DFT results

LDA run on cubic Pt2Li (space group Fd-3m) finished: V/N = 16.3 Å3/atom; vs experiment: volume = 18.29 Å³/atom (diffraction)